crystal, space group, case, method, remark, result, expt.
iron(III) vanadate-IV(001) slab, -, 4.8 Å thin film, PBEsol, not the ground state, electron affinity 6.52 eV, -
tetragonal Al3Ga4MgBa2, P-4m2, "neutral magnesium on the barium site, 30-atom host supercell", optB88-vdW, -, density of states within about 0.4 eV of the Fermi level 0.343 states/eV per atom, -
MoSi2-type Ti2Pd, I4/mmm, "Ru substituting for Ti, 1 in 18", LDA, doubtful: it includes the strain energy of another functional's geometry, substitution energy 0.55 eV, -
tetragonal Ba4SbTe2Cl(100) slab, I4/mmm, 6.9 Å thin film, PBEsol, -, calculated smallest direct gap 0.797 eV, -
BiRhBr6, C2, "sheet, 2 layers", r2SCAN+D3(BJ), doubtful, hole mass (harmonic mean over directions) 3.366 m_e, -
NbS2, R-3m, "sheet, 4 layers", rev-vdW-DF2, -, cleavage energy 0.40 J/m2, -
cubic CoSc(110) slab, Pm-3m, 13.0 Å thin film, HSE03, -, largest spin moment on one atom 1.732 μB, -
Co2NiCu3, P3m1, "(11-20) surface, 7.4 Å film", SCAN+rVV10, doubtful: it includes the strain energy of another functional's geometry, surface energy 2.34 J/m2, -
rhombohedral CuGeAsS(11-20) slab, R3m, 9.6 Å thin film, LDA, doubtful: it includes the strain energy of another functional's geometry, surface energy 0.81 J/m2, -
monoclinic AlBiTe3(010) slab, P21/m, 12.4 Å thin film, HSE06, -, calculated band gap 1.71 eV, -
tetragonal CdK3H5, I4/mcm, -, PBEsol, -, static permittivity 9.0, -
orthorhombic SnPt3La2Si4, C222, "gallium substituting for silicon (site 2 of 3), 1 in every 12 substituted", r2SCAN, -, substitution energy 0.17 eV, -
thortveitite-type indium pyrosilicate, -, -, MACE-MPA-0 (machine-learned potential), -, volume 12.4 Å³/atom, "volume = 11.89 Å³/atom (300 K, diffraction)"
InAlPAs, Cm, "(010) surface, 4.1 Å film", HSE06, -, calculated band gap 2.60 eV, -
Cr3Si-type triniobium aluminide, -, "magnesium substituting for niobium, 1 in every 24 substituted", BLYP, doubtful: it includes the strain energy of another functional's geometry, substitution energy 0.26 eV, -
tetragonal Pb8Te(001) slab, I4/mmm, 10.0 Å thin film, r2SCAN+SOC, -, work function 3.91 eV, -
hexagonal SnAu2Ba2As, P-6m2, "neutral missing gold atom (next to 3 As), 24-atom simulation cell, with respect to the elemental phases", r2SCAN, -, defect formation energy 0.93 eV, -
rhombohedral BiInNa2I6, R3, "hafnium substituting for bismuth, 1 in every 4 substituted", PET-OMat-S (machine-learned potential), -, substitution energy -1.44 eV, -
Cd2HgTe3, Cmc21, -, PET-OMAD-S (machine-learned potential), -, elastic Debye temperature 141.5 K, -
orthorhombic SnPb3S4, Pmn21, "nitrogen substituting for sulfur (site 2 of 3), 1 in every 16 substituted", PBEsol, -, calculated gap between filled and empty levels 0.000 eV, -
Ge2SnCl8, C2/m, -, vdW-DF-cx, doubtful, mean electron mass 1.01 m_e, -
tetragonal AgPdSr2(110) slab, P4/mmm, 5.3 Å thin film, PBEsol, doubtful, density of states within about 0.2 eV of the Fermi level 0.460 states/eV per atom, -
tetragonal Ga3PtSr, I4mm, "gold substituting for platinum, 1 in every 5 substituted", r2SCAN+SOC, -, density of states within about 0.4 eV of the Fermi level 0.390 states/eV per atom, -
Al4Nb3C6, R-3m, "neutral Al-on-Nb antisite (site 1 of 2), 52-atom cell", r2SCAN, -, density of states within about 0.4 eV of the Fermi level 0.217 states/eV per atom, -